GGA-PBEsol gives CuPt-ordered In2PAs [R3m] a formation energy of -0.19 eV/atom.

rSCAN predicts that the wurtzite BP(10-10) surface (16.5 Å thick) has an ionization energy of 5.10 eV.

In the lab, ScAuSn (F-43m) shows a volume of 22.04 Å³/atom (diffraction). r²SCAN predicts that half-Heusler ScAuSn [F-43m] has a volume of 22.5 Å³/atom.

GGA-PBEsol gives neutral V<sub>Si</sub> (site 1 of 2) in trigonal WSiC<sub>2</sub> [P3m1] (simulation box of 32 atoms) a density of states within about 0.4 eV of the Fermi level of 0.389 states/eV per atom.

GGA-PBEsol predicts that the (010) surface of VMoH [Cm] (7.9 Å film) (remark: doubtful: it includes the strain energy of another functional's geometry) has a surface energy of 2.89 J/m2.

GGA-PBEsol predicts that neutral Zn<sub>Mg</sub> in trigonal MgZnO<sub>2</sub> (magnesium zinc oxide) [P3m1] (pure-element reservoirs, 36-atom supercell) has a formation energy of 2.40 eV.

GGA-PBE predicts that a (10-10) film of ScCuSi (about 11 Å thick (on the ordered crystal's own axes)) has a density of states within about 0.2 eV of the Fermi level of 0.293 states/eV per atom.

In experiments on GaAs (F-43m), the ionisation energy is 5.5 eV (photoemission threshold). GGA-PBEsol gives the wurtzite GaAs(10-10) surface [P6<sub>3</sub>mc] (13.9 Å thick) an ionization energy of 4.90 eV.

When Si3N4 (P63/m) is measured, the formation enthalpy is -828 kJ/mol (powder, 298.15 K, fluorine combustion calorimetry). r2SCAN+D4 predicts that β-Si3N4 [P63/m] (remark: doubtful: it includes the strain energy of another functional's geometry) has a formation energy of -1.38 eV/atom.

PBE+D3(BJ) predicts that trigonal TaWS<sub>2</sub>Se<sub>2</sub> [P3m1] has a lattice constant a of 3.290 Å and a lattice constant c of 12.38 Å.

GGA-PBE predicts that the orthorhombic Pd<sub>2</sub>GeSi(100) surface [Pmn2<sub>1</sub>] (3.5 Å thick) (remark: doubtful: it includes the strain energy of another functional's geometry) has a surface energy of 1.09 J/m2.

GGA-PBE predicts that a (010) slab of orthorhombic BaSrCuO<sub>3</sub> (barium strontium copper oxide) [Imm2] (8.0 Å thick) has an ionization energy of 2.92 eV.

r2SCAN+rVV10 predicts that monoclinic GeSn<sub>2</sub>S<sub>3</sub>Se<sub>3</sub> [Cm] has a computed smallest direct gap of 0.884 eV.

In the lab, CaF2 (Fm-3m) shows a refractive index of 1.4338 (polycrystal, at 589 nm, 297 K, hot-pressed, 99.998% dense, spectrometer) and a size of the birefringence of 0.0025 (evaporated film, from columnar microstructure, optic axis normal to film). In the lab, CaF2 (fluorite, Fm-3m) shows an electronic permittivity of 2.05 (300 K, FT-IR reflectivity and transmittance with Lorentz fit). GGA-PBE gives tetragonal CaF<sub>2</sub> (calcium fluoride) [P4<sub>2</sub>/mnm] a mean electronic relative permittivity of 2.076, a long-wavelength refractive index (mean over directions) of 1.441 and a birefringence (extraordinary less ordinary index) of 0.035.

GGA-PBEsol gives Hf substituting for Ti in TiNbCN [R3m] (1 in 7) (remark: doubtful) a substitution energy of 0.09 eV.

GGA-PBE gives a (110) slab of orthorhombic Fe<sub>2</sub>PtNi intermetallic [Pmmm] (8.6 Å thick) a surface energy of 1.88 J/m2.

In the lab, bulk CdCl2 (R-3m) shows a band gap of 6.4 eV (single crystal, near-normal-incidence reflectance). HSE06@PBE predicts that a two-dimensional (2D) nanosheet of rhombohedral CdCl<sub>2</sub> (cadmium chloride) [R-3m] (2L) has a computed smallest direct gap of 5.091 eV.

SevenNet-0 (machine-learned potential) predicts that cubic Sn<sub>4</sub>Se<sub>3</sub>S [Pm-3m] has a highest zone-centre vibration of the computed cell of 62.97 cm⁻¹.

HSE06@PBE predicts that NaSi2N3 [Cmc21] has a computed band gap of 5.71 eV.

r2SCAN+D3(BJ)-ATM gives Bi<sub>Ge</sub> in tetragonal ZrGeO<sub>4</sub> [P4/nbm] (site fraction 1/4) a computed widest gap near the Fermi level of 2.281 eV and a computed gap between filled and empty levels of 0.239 eV.

PET-OMAD-S (machine-learned potential) predicts that TiZnTe₄(100) surface [P2/m] (17.7 Å thick film) has a surface energy of 0.03 J/m2.

MACE-MPA-0 (machine-learned potential) gives a substitutional vanadium impurity at the Mo site in trigonal WMoSTe<sub>3</sub> [P3m1] (site fraction 1/4) (remark: doubtful: it includes the strain energy of another functional's geometry) a substitution energy of 0.29 eV.

PBE+D3(BJ) gives a two-dimensional (2D) nanosheet of monoclinic WMoS<sub>2</sub>Se<sub>2</sub> [Cm] (1L) (remark: doubtful) an ionization energy of 5.13 eV.

rev-vdW-DF2 gives trigonal TaMoSSe<sub>3</sub> [P3m1] a lattice constant a of 3.343 Å and a lattice constant c of 12.78 Å.